{"formula": "Ge₃N₁₆Si₉", "sg": "P1, No. 1", "case": "-1.5% (100) biaxial strain, out-of-plane dimension fixed", "xc": "PBE", "strain energy per atom [meV atom⁻¹]": 7.980, "average in-plane stress (σ_xx + σ_yy)/2 (tensile > 0) [GPa]": -7.802}
{"formula": "t-elemental selenium", "xc": "PBE+D3(BJ)", "volume per atom [Å3/atom]": 24.4, "expt.": "volume 26.10 Å³/atom (diffraction)"}